bandylite (H4CuBO4Cl) was studied in HSE06 (remark: doubtful), where its theoretical largest gap near EF equals 3.563 eV.
Neutral Fe on the Ca site in CaFeTaO5 (C2/c) (32-atom cell) was studied in HSE06 (remark: doubtful), where its theoretical largest gap near EF equals 1.826 eV.
Within HSE06, GaAl2N3 (C2/m) is found to have a theoretical largest gap near EF of 4.314 eV and a theoretical HOMO-LUMO gap of 4.314 eV. Experiment gives GaAl2N3 (alloy, P63mc) a band gap of 4.87 eV (film, optical transmittance and reflectance).
A neutral Br vacancy (next to 2 Mg) in CsRb2MgBr5 (Immm) (36-atom cell) was studied in HSE06, where its theoretical largest gap near EF equals 3.628 eV, its theoretical HOMO-LUMO gap equals 0.765 eV, its total spin moment ms of the cell equals 1 μ_B and its highest spin moment of any atom equals 0.073 μ_B.
berndtite (stannic sulfide) (P-3m1) was studied in HSE06+D3(BJ), where its theoretical largest gap near EF equals 2.345 eV and its theoretical HOMO-LUMO gap equals 2.345 eV. Measurements on it find a band gap of 2.29 eV (300 K, piezoreflectance).
Within DD-PBE0, SrNb2V2O11 (Cm) is found to have a theoretical largest gap near EF of 4.277 eV and a theoretical HOMO-LUMO gap of 4.277 eV. As measured, it has a band gap of 2.01 eV (powder, UV-vis diffuse reflectance).
Within rMS-RPBEl, a neutral Rb vacancy in RbAgF2 (R-3m) (28-atom cell) is found to have a theoretical largest gap near EF of 2.550 eV and a theoretical HOMO-LUMO gap of 0.000 eV.
Within HSE06, chalcopyrite magnesium germanium diarsenide is found to have a theoretical largest gap near EF of 1.513 eV and a theoretical HOMO-LUMO gap of 1.513 eV.
Pb3TiSn2O9 (P3m1) was studied in DD-r2SCANH, where its theoretical largest gap near EF equals 4.216 eV and its theoretical HOMO-LUMO gap equals 4.216 eV.
Within HSE06, neutral H at an interstitial site in Sc2Ge2Se5 (Cm) (36-atom cell) is found to have a theoretical largest gap near EF of 1.207 eV and a theoretical HOMO-LUMO gap of 0.000 eV.
A substitutional Ge impurity at the C site (site 3 of 8) in Ti3Si5C8 (Pm) (1 in 16) was studied in HSE06, where its theoretical largest gap near EF equals 0.958 eV and its theoretical HOMO-LUMO gap equals 0.958 eV.
Within TPSSh, a neutral F vacancy in barium fluosilicate (Fm-3m) (32-atom cell) is found to have a theoretical largest gap near EF of 5.186 eV, a theoretical HOMO-LUMO gap of 2.076 eV, a total spin moment ms of the cell of 1 μ_B and a highest spin moment of any atom of 0.199 μ_B.
A neutral Ge vacancy in ordered CaSn0.5Ge0.5Se2 (P2/m) (32-atom cell) was studied in r²SCAN, where its theoretical largest gap near EF equals 1.543 eV and its theoretical HOMO-LUMO gap equals 0.000 eV.
Co substituting for Ge in alpha-cristobalite GeO2 (P41212) (1 in 8) was studied in r2SCAN+rVV10, where its theoretical largest gap near EF equals 1.468 eV and its theoretical HOMO-LUMO gap equals 1.468 eV. When undoped GeO2 (rutile, P42/mnm) is measured, the band gap is 4.6 eV (single crystal, spectroscopic ellipsometry).
Within DD-RSH-CAM, K3SiTe3 (C2/m) is found to have a theoretical largest gap near EF of 3.277 eV and a theoretical HOMO-LUMO gap of 3.277 eV.
rock-salt rubidium bromide (Fm-3m) was studied in vdW-DF-cx, where its theoretical largest gap near EF equals 4.516 eV and its theoretical HOMO-LUMO gap equals 4.516 eV. Experimentally, RbBr (Fm-3m) has a band gap of 7.4 eV (rocksalt).